Simulation summary

We ran r2SCAN+rVV10 shifted to the HSE06 gap on arachno-tetraborane (P21/c, No. 14) and found that its refractive index at 589 nm at 4° to the c axis is 1.61, its n (E ∥ b, λ = 589 nm) is 1.66 and its refractive index at 589 nm nearly normal to the bc plane is 1.66. When Ca2Ga2Ni (C2/m, No. 12) is calculated with r2SCAN, the mean Bader effective charge Q_B of Ca is 1.34 e, the mean Bader effective charge Q_B of Ni is -0.92 e and the mean Bader effective charge Q_B of Ga is -0.88 e. When PtZr6Br15 (Im-3m) is calculated with r2SCAN+rVV10, the volume is 28.4 Å3/atom. When CaSnSb (Cmcm) is calculated with r2SCAN+rVV10, the optical absorption per unit volume of a small spherical particle in water between 400 and 700 nm is 18 μm²/μm³ and the optical absorption per unit volume of a small spherical particle in water between 700 and 1350 nm is 4.4 μm²/μm³. We ran r2SCAN on Ba2PtAu6Zn (C2/m) and found that its DOS(E_F) is 0.39 per eV per atom. We ran r2SCAN on SmPt2Ge2 (P4/nmm) and found that its free-carrier plasma frequency is 4.76 eV, its square root of the mean-square Fermi velocity is 5.70 ×10⁵ m/s, its resistivity–mean free path product (ρλ) is 13.2 ×10⁻¹⁶ Ω m², its minimum plasma frequency is 2.81 eV, its plasma frequency along the direction where it is highest is 5.49 eV and its electrical resistivity times electron mean free path (ρ·λ) for transport along the best axis is 10.1 ×10⁻¹⁶ Ω m². We ran r2SCAN on La2OPt2Sc2 (I4/mmm, No. 139) and found that its mean atoms-in-molecules (AIM) basin volume for La is 23.2 Å³, its mean atoms-in-molecules (AIM) basin volume for Sc is 10.5 Å³, its mean atoms-in-molecules (AIM) basin volume for Pt is 33.0 Å³ and its mean atoms-in-molecules (AIM) basin volume for O is 12.3 Å³. When Rb2SnCl4F2 (C2/m) is calculated with r2SCAN+rVV10, the Rb 4p orbital occupancy per atom is 6.0, the occupied Rb 4p band centre relative to the VBM is -8.27 eV, the Sn 5s orbital occupancy per atom is 0.8, the occupied Sn 5s band centre relative to the VBM is -6.92 eV, the Sn 5p orbital occupancy per atom is 0.9 and the occupied Sn 5p band centre relative to the VBM is -3.36 eV. We ran GW (G₀W₀@r2SCAN) on Ge2O6Zr (C2/c, No. 15) and found that its theoretical smallest direct band-gap energy E_g,dir is 7.08 eV, its quasiparticle weight at the valence band maximum is 0.78, its renormalisation factor Z at the conduction-band minimum is 0.84, its theoretical E_g^SOC is 7.08 eV and its theoretical smallest same-k valence-to-conduction gap with SOC is 7.08 eV. As measured, Na2GeO3 (Cmc21) has a density of 3.31 g/cm³ (295 K). When sodium germanate (Cmc21, No. 36) is calculated with r2SCAN, the shear modulus G is 30.2 GPa, the E is 77.6 GPa, the Poisson ratio is 0.29, the ρ is 3.36 g cm⁻³, the bulk modulus under hydrostatic loading is 60.0 GPa and the universal anisotropy index (5G_V/G_R + K_V/K_R − 6) is 0.65. As measured, As2Cd2Eu (P-3m1) has a saturation moment per atom of 1.4 μB (trigonal layered, 4 K, magnetometry). When As2Cd2Eu (P-3m1, No. 164) is calculated with r2SCAN+rVV10, the μ_0M_s is 0.66 T and the spin polarisation at the Fermi level is 61 %. We ran r2SCAN on F9K3NaPd2 (P-3m1, No. 164) and found that its theoretical smallest direct band-gap energy E_g,dir is 0.76 eV.